DFT results

| Formula | Space group | Case | Theory | Remark | Result | experiment |
|---|---|---|---|---|---|---|
| Au<sub>4</sub>Cu<sub>3</sub>Li | I4/mmm, tetragonal | - | r2SCAN | - | formation energy from the elements -0.18 eV/atom | - |
| hexagonal La<sub>2</sub>O<sub>3</sub> | P-3m1, trigonal | +3.6% shear deformation between [11-20] and [1-100] | WC | - | calculated bandgap energy 3.72 eV | unstrained La2O3 (P-3m1): band gap 6.0 eV (indirect, approximate) |
| Cd<sub>3</sub>PrBi<sub>2</sub> | P-3m1, trigonal | - | TASK | - | DOS within ~0.2 eV of E<sub>F</sub> 0.982 states/eV per atom; DOS spin polarization near E<sub>F</sub> 74.93 %; maximum spin magnetic moment on a single atom 2.243 Bohr magnetons | - |
| wurtzite-stannite Cu<sub>2</sub>ZnSnS<sub>4</sub> | - | under 12 GPa pressure | M08-HX | - | strong-absorption onset (α = 10 μm⁻¹) 4.981 eV; 589 nm reflectivity 15.71 %; refractive index n (λ = 589 nm) 2.313; extinction coefficient k at 589 nm 0.000; refractive index n (λ = 193 nm) 2.877; extinction coefficient k at 193 nm 0.522 | Cu2ZnSnS4 (I-4) at ambient pressure: refractive index 2.812 (at 619.9 nm, 300 K, spectroscopic ellipsometry) |
| CaPdCu | Imma, orthorhombic | - | PBEsol | without LO-TO splitting | top zone-centre optical mode 241 cm⁻¹ | - |
| In2Ga3P5 | Imm2 | +0.8% biaxial strain in the (100) plane | HSE06 | - | calculated lowest direct bandgap 1.772 eV; reciprocal of the direction-averaged inverse hole effective mass 0.243 m_e; strain energy 1.518 meV atom⁻¹; average in-plane stress (σ<sub>xx</sub> + σ<sub>yy</sub>)/2 (tensile > 0) 1.346 GPa | Ga0.6In0.4P (alloy, F-43m): optical gap 1.85 eV (approximate, 3.5-4 nm film made by ion implantation on GaP(111), optical absorption) |
| 1T-HfTe<sub>2</sub> | P-3m1, trigonal | +1.6% axial strain along [11-20] at fixed cross-section | r2SCAN+D3(BJ) | - | calculated bandgap energy 0.00 eV | - |
| BiPTe<sub>3</sub> | R3m, rhombohedral | - | HISS+SOC | - | calculated lowest direct bandgap 0.252 eV | - |
| Hg<sub>4</sub>SSe<sub>2</sub>Te | P4mm, tetragonal | - | PBEsol | - | elastic modulus C<sub>33</sub> 78.88 GPa; elastic modulus C<sub>44</sub> 16.49 GPa; VRH Poisson's ratio 0.359; v<sub>L</sub> (polycrystal) 3.015 km s⁻¹; shear sound speed (polycrystalline) 1.415 km s⁻¹; Θ<sub>D</sub> (elastic) 165.4 K | - |
| LuCl3 | Pmmn | - | optPBE-vdW | - | median optical transition energy 8.463 eV | - |
| SrNb2O6 | Pmma | - | PBEsol | - | strong-absorption onset (α = 10 μm⁻¹) 3.151 eV; 589 nm reflectivity 20.43 %; refractive index n (λ = 589 nm) 2.650; extinction coefficient k at 589 nm 0.000; refractive index n (λ = 193 nm) 1.543; extinction coefficient k at 193 nm 0.991 | - |
| HfPo | P6<sub>3</sub>/mmc, hexagonal | - | PBEsol+SOC | doubtful: the average over energy may be far from the value at the Fermi level itself, and can even change the other way | DOS within ~0.2 eV of E<sub>F</sub> 0.589 states/eV per atom | - |
| Sc2RhCoGa4 | Amm2 | - | SG4 | - | DOS within ~0.2 eV of E<sub>F</sub> 0.702 states/eV per atom | - |
| A15 V<sub>3</sub>Sn | Pm-3n, cubic | - | PBEsol | - | formation energy from the elements -0.13 eV/atom | formation enthalpy -66.9 kJ/mol, or -0.173 eV/atom (cubic, 298 K) |
| C<sub>6</sub>H<sub>14</sub>N<sub>2</sub> | P2<sub>1</sub>/c, monoclinic | +2.25% equibiaxial strain in (001) | r2SCAN+D3(BJ)-ATM | - | volume 7.9 Å³ per atom | unstrained C6H14N2 (P21/c): volume 8.56 Å³/atom (170 K, diffraction) |
| CaCu<sub>4</sub>Sb<sub>2</sub> | P4<sub>2</sub>/mnm, tetragonal | - | r2SCAN | - | formation energy from the elements -0.26 eV/atom | - |